Simulation summary

Within PBEsol+SOC, Ti₄N (Pm3̄m) (in the Zr₄N lattice) is found to have a magnetization M of 0.00 μB/atom. Sc3Co2Ga (P4/mmm) was studied in r2SCAN, where its magnetization M equals 0.18 μB/atom. Within PBEsol, CoTiGe (P6̄2m) (-3.6% uniaxial strain parallel to [112̄0]) is found to have a magnetization M of 0.00 μB/atom. VSe2 (Pbca) (on the lattice of HfSe2) was studied in HSE06, where its magnetization M equals 0.33 μB/atom. Within BEEF-vdW, NbNi2 (P6/mmm) (on the lattice of MoNi2) is found to have a magnetization M of 0.00 μB/atom. Within HSEsol, NiLaO₂ (P4/mmm) is found to have a magnetization M of 0.24 μB/atom. NaTiPoTe (R-3m) was studied in HSE06, where its magnetization M equals 0.25 μB/atom. CoMnYGe₂ (F222) was studied in PBEsol, where its magnetization M equals 0.46 μB/atom. NiP₂O₆ (C2/m) was studied in vdW-DF, where its magnetization M equals 0.22 μB/atom. Within LDA, Na3MnH6 (R-3) (-3.6% biaxial strain in the (11-20) plane, other dimensions held) is found to have a magnetization M of 0.20 μB/atom. MnNbTa (Imma) was studied in PBEsol, where its magnetization M equals 0.22 μB/atom. Within TPSS, CoPt₂Mo (P4/mmm) is found to have a magnetization M of 0.58 μB/atom. Within HSE06, GaNi₂Co (P4/mmm) is found to have a magnetization M of 0.71 μB/atom. Within HSE06, Fe2InB2 (Cmmm) (remark: not the ground state) is found to have a magnetization M of 0.74 μB/atom. B2 PdMn (strained +1.8% in shear between [110] and [001]) was studied in PBEsol (remark: not the ground state), where its magnetization M equals 2.19 μB/atom. In experiments on unstrained FeBaO3 (cubic perovskite, Pm-3m), the saturation moment per atom is 0.7 μB (powder, in a saturating field, magnetisation). Within r2SCAN, FeBaO₃ (Pm3̄m) ((001) biaxial strain, ε = -2.25%) is found to have a magnetization M of 0.80 μB/atom.